Computed values

- RbRu4O8 [I4/m], +1.2% biaxial strain in the (001) plane: DFT-PBE density of states within about 0.4 eV of the Fermi level 0.662 states/eV per atom
- TaNbMoP3 [#146]: DFT-PBE (remark: doubtful: it includes the strain energy of another functional's geometry) formation energy -0.87 eV/atom
- K2LaNdO4 [#119]: DFT-PBEsol volume 17.2 Å³/atom
- hexagonal CdTe: PBEsol+D3 shear modulus (Hill average) 13.31 GPa, Young's modulus (Hill average) 36.43 GPa, elastic constant C11 65.03 GPa, elastic constant C12 39.67 GPa, elastic constant C13 32.92 GPa; vs experiment: CdTe (F-43m): shear modulus 14.2 GPa, Young's modulus 38 GPa (polycrystal, 298 K)
- ZnSn5O6, sheet: HSE06@PBE (remark: doubtful) ionization energy 5.81 eV
- ordered GaP0.5Sb0.5 [#160]: PET-OMat-S (machine-learned potential) formation energy -0.20 eV/atom
- ordered GaSe0.5S0.5 [#156]: HSE06@PBE theoretical smallest direct gap 2.021 eV
- SrTaO3 [#221], with the lattice vectors of BaTaO3: DFT (r2SCAN) density of states within about 0.2 eV of the Fermi level 0.246 states/eV per atom
- defect chalcopyrite CdIn2Te4 [#82]: DFT-PBE lowest optical phonon at the zone centre (negative if imaginary) 45.18 cm⁻¹
- Nb4AlSiC2 [#6], P = 20 GPa: DFT-PBEsol lattice constant a 4.641 Å, lattice constant b 2.998 Å, lattice constant c 7.380 Å, density 7.364 g/cm³, mean distance to the nearest neighbour 2.171 Å, mean distance from the Nb site to its first shell of neighbours 2.175 Å
- Li16Sb2N8O [#148], P = 9 GPa: PBE0@PBE theoretical band gap 4.70 eV
- ordered AlAs0.5Sb0.5 [#160], +4.5% shear deformation between [1-100] and [0001]: HSE06@PBE theoretical band gap 1.16 eV
- wurtzite CdSe [#186]: SevenNet-0 (machine-learned potential) bulk modulus 44 GPa; vs experiment: bulk modulus 53 GPa
- AuIn [#221]: DFT-PBEsol density of states within about 0.2 eV of the Fermi level 0.441 states/eV per atom, energy relative to the Cmmm structure 27.94 meV/atom
- Ga4TeSe2S [#156]: GW (G0W0 from PBE) theoretical smallest direct gap 1.335 eV
- MoVS2Se2 [#156], biaxial ε∥ = +2.4%, (0001) plane: r2SCAN+rVV10 (remark: doubtful: the average over energy may be far from the value at the Fermi level itself, and can even change the other way) density of states within about 0.2 eV of the Fermi level 0.162 states/eV per atom, spin polarisation near the Fermi level -20.43 %
- ZrReSi [#189]: MACE-MPA-0 (machine-learned potential) formation energy -0.76 eV/atom
- ordered W0.25Mo0.75S2 [#44]: DFT (LDA) hole mass (harmonic mean over directions) 0.723 m_e
- In3Ga2AlSb6 [#8]: DFT-PBEsol lattice constant a 23.24 Å, lattice constant b 4.478 Å, lattice constant c 7.747 Å, density 5.421 g/cm³, mean distance to the nearest neighbour 2.707 Å, β of the conventional cell 109.4 °
- B1 MgTe, relaxed from P3121: DFT (LDA) shear modulus (Hill average) 36.12 GPa, Young's modulus (Hill average) 88.15 GPa
- ordered GaTe0.75S0.25 [#156], biaxial ε∥ = -3%, (0001) plane: PBE+D3 theoretical band gap 0.68 eV
- InGaAl4As6 [#21], +2.4% equibiaxial strain in (001), other strain components zero: DFT (LDA) mean electron effective mass 0.05 m_e
- Ag3BO3 [#155], -2.4% axial strain in the [0001] direction: DFT-PBEsol energy relative to the unstrained cell 1.458 meV/atom, uniaxial stress, positive in tension -1.382 GPa
- ordered CdS0.5Se0.5 [#156]: DFT (r2SCAN) theoretical smallest direct gap 1.218 eV
- NaBaBi [#189], biaxial ε∥ = +1.5%, (0001) plane: HSE06@PBE theoretical smallest direct gap 0.816 eV
- SrMn2VO6 [#12]: PBE+U net magnetic moment 0.90 μB/atom
- MnFe2Ni9 [#164]: revPBE net magnetic moment 1.21 μB/atom
- ZrTaB2 [#123], with the lattice vectors of ZrTaC2: r2SCAN+rVV10 density of states within about 0.2 eV of the Fermi level 0.273 states/eV per atom, mean Fermi velocity 8.703 10⁵ m/s
- ilmenite NaNbO3: GLLB-SC theoretical smallest direct gap 6.777 eV; vs experiment: NaNbO3 (Pbcm): smallest direct gap 4.45 eV (295 K, spectroscopic ellipsometry)
- SnSi2C3 [#8]: DFT-PBE shortest distance from Sn to its first shell of neighbours 2.094 Å, longest distance from Sn to its first shell of neighbours 2.169 Å
- Ba2RuTaO6 [#123]: DFT-PBEsol volume 13.1 Å³/atom
- WMoSe3Te [#156]: SCAN (remark: doubtful: it includes the strain energy of another functional's geometry) formation energy -0.45 eV/atom